Calculations on InWO3 (#221) with GGA-PBEsol (remark: doubtful) yield a density of states within about 0.2 eV of the Fermi level of 0.240 states/eV per atom.

Calculations on MgGe2PbO5 (P3m1) (at 1.5 GPa) with LDA (remark: doubtful: the gap is so narrow that the bands may be crossed or inverted) yield a calculated smallest direct gap of 0.126 eV.

Calculations on ScCoGa5 (#123) with GGA-PBE yield a volume of 16.3 Å³ per atom.

With GFN1-xTB (tight binding), we obtain for zinc-blende AlP (F-43m) (+2.4% biaxial strain in the (110) plane) a volume of 22.2 Å³ per atom.

With GGA-PBE, we obtain for HgZn6O7 (C2/m) an energy of formation of -1.07 eV per atom.

Calculations on L12-ordered Pt3Ni (-0.5% biaxial strain in the (001) plane) with GGA-PBE yield a density of states within about 0.4 eV of the Fermi level of 1.456 states/eV per atom, a largest spin moment on one atom of 0.865 μB, an energy relative to the unstrained cell of 0.637 meV/atom and a mean in-plane stress, positive in tension of -1.453 GPa.

Calculations on bismuth tellurium chloride (BiTeCl) (#186) (+1.6% biaxial strain in the (0001) plane, other dimensions held) with PBE+D3(BJ) (remark: without LO-TO splitting) yield a top optical phonon of 186 cm⁻¹.

Calculations on beta-Si3N4 (P63/m) (+1.5% biaxial strain in the (0001) plane, other dimensions held) with GGA-PBE yield a mean distance to the nearest neighbour of 1.761 Å, a shortest distance from Si to its first shell of neighbours of 1.760 Å and a longest distance from Si to its first shell of neighbours of 1.768 Å.

With GGA-PBE, we obtain for Lu4Cr3Ga16 (#123) a largest spin moment on one atom of 2.710 μB.

Calculations on ordered FeSe0.5S0.5 (#187) (on the lattice of Ti2SeS) with GGA-PBEsol yield a mean distance to the nearest neighbour of 2.464 Å and a mean distance from the Fe site to its 6 nearest neighbours of 2.514 Å.

With r2SCAN+rVV10, we obtain for Cr2WMoS8 (P3m1) (remark: doubtful: the gap is so narrow that the bands may be inverted) a mean electron mass of 1.25 electron masses.

When ZrOS (P213) is measured, the volume is 15.40 Å³/atom (diffraction). With PET-MAD-S 1.6 (machine-learned potential), we obtain for ZrOS (P-4m2) (remark: doubtful: it relaxed to a cell whose proportions differ from the given one's by over 8%) a volume of 20.3 Å³ per atom.

Calculations on Ba2CuS3 (#174) with LDA yield a density of states within about 0.2 eV of the Fermi level of 0.999 states/eV per atom and a largest spin moment on one atom of 0.000 μB.

Calculations on As3Se2S (#164) with PET-MAD-S 1.6 (machine-learned potential) yield an elastic constant C44 of 31.18 GPa, a Poisson's ratio (Hill average) of 0.367, a longitudinal speed of sound in a polycrystal of 4.234 km/s, a transverse speed of sound in a polycrystal of 1.941 km/s and an elastic Debye temperature of 238.0 K.

Calculations on MgSnN2 (P-4m2) with PET-OMat-S (machine-learned potential) yield an energy of formation of -0.38 eV per atom.

With rev-vdW-DF2, we obtain for MoPt9 (#187) (on the lattice of MoRu9) a density of states within about 0.2 eV of the Fermi level of 1.392 states/eV per atom.